rock-salt BeO
functional: HSE06 with spin-orbit coupling where it matters, at 300 K
m*$_{DOS}$,e (HSE06): 1.27 m_e

hematite (Fe$_{2}$O$_{3}$)
functional: r²SCAN
weighted surface energy of the Wulff shape: 1.30 J m⁻²
area fraction of the dominant facet family in the Wulff shape: 39 %
particle flatness (Wulff model): 1
elongation ratio of the Wulff shape: 1.03
degree of sphericity of the equilibrium crystal habit: 0.96
E$_{f}$ of a 5 nm nanoparticle: -1.586 eV atom⁻¹
lab value: mean surface energy = 1.357 J/m² (haematite, surface free energy in vacuo)

orthorhombic ZrPb$_{2}$O$_{6}$ (Pbcn, No. 60)
functional: r²SCAN
shear modulus: 57 GPa
Young's modulus: 150 GPa

triclinic AlHf$_{8}$Ge$_{14}$O$_{48}$As (P1, No. 1), spin polarization neglected
functional: r²SCAN
formation energy: -2.45 eV atom⁻¹

Ba2AcZr3AsO8 (P4mm), interstitial H
functional: r2SCAN, against HSE06's band edges
defect donor level below the conduction band edge: 0.25 eV
ionisation energy of the defect's deepest level with respect to the closer band edge: 0.25 eV
acceptor level above the VBM: 1.35 eV
formation energy of H_i⁺ at the VBM: -0.24 eV

orthorhombic HfLa$_{2}$O$_{5}$ (Pnma, No. 62)
functional: HSE
computed energy gap: 5.59 eV

W26Cu (Im-3m), no spin
functional: r²SCAN
formation energy: 0.07 eV atom⁻¹

KNaCu2TeS (Pmmn), Ni on Cu's site
functional: r2SCAN, against HSE06's band edges
defect donor level below the conduction band edge: 2.11 eV
acceptor level above the VBM: 1.80 eV
ionisation energy of the defect's deepest level with respect to the closer band edge: 0.64 eV
defect emission peak energy: 1.49 eV
defect capture barrier E$_{b}$ (classical): 1.75 eV

rhombohedral SnSb$_{2}$Te$_{4}$(0001) surface (R-3m, No. 166)
functional: r²SCAN
IP: 5.08 eV

tetragonal Cd$_{2}$Re$_{3}$Ti$_{4}$Hf (P4mm, No. 99)
functional: r2SCAN+rVV10
formation energy: -0.28 eV atom⁻¹

TaVC2 (R-3m), (10-14) surface
functional: r²SCAN
work function Φ: 3.91 eV

Ti7In2Ga2B8 (P-6m2)
functional: r²SCAN
shear modulus: 109 GPa
Young's modulus: 267 GPa

β-Ga$_{2}$Se$_{3}$ (Cc, No. 9)
functional: r2SCAN+rVV10
formation energy: -0.69 eV atom⁻¹
lab value: Ga2Se3 (phase not stated): formation enthalpy = -406 kJ/mol (298 K, emf cell)

triclinic Al$_{5}$Mg$_{3}$BiTe$_{9}$ (P1, No. 1)
functional: r2SCAN+rVV10
computed energy gap: 1.99 eV

monoclinic In$_{2}$HgCu$_{2}$S$_{5}$ (Cm, No. 8)
functional: HSE
formation energy: -0.55 eV atom⁻¹

Pt5SnBi (I4/mmm)
functional: r²SCAN
K$_{0}$: 183 GPa

hexagonal Au (P6$_{3}$/mmc, No. 194)
functional: r2SCAN+rVV10
volume: 18.7 Å³ per atom
lab value: Au (Fm-3m): volume = 16.88 Å³/atom (293 K, diffraction)

hexagonal Ni$_{2}$SbTe (P-6m2, No. 187)
functional: r²SCAN
K$_{0}$: 114 GPa

tetragonal HfMg$_{2}$O$_{4}$ (P4$_{1}$22, No. 91)
functional: r2SCAN+rVV10
shear modulus: 76 GPa
Young's modulus: 195 GPa

rhombohedral Ga$_{2}$Ca$_{6}$As$_{2}$Se$_{5}$ (R-3m, No. 166)
functional: r2SCAN+rVV10
formation energy: -1.80 eV atom⁻¹

trigonal ZrSr$_{3}$Ge$_{2}$O$_{9}$ (P-3m1, No. 164)
functional: r²SCAN
formation energy: -2.84 eV atom⁻¹

LaCoGe3 (I4mm), (110) surface, no spin
functional: r²SCAN
surface energy: 1.18 J m⁻²

orthorhombic BeLi$_{2}$GeSe$_{4}$ (Pmn2$_{1}$, No. 31)
functional: r2SCAN+rVV10
magnetic moment per atom: 0.00 μB per atom

tetragonal SiO$_{2}$ (I4/m, No. 87)
functional: r²SCAN
formation energy: -3.00 eV atom⁻¹
lab value: SiO2 (alpha quartz, P3121): formation enthalpy = -910.94 kJ/mol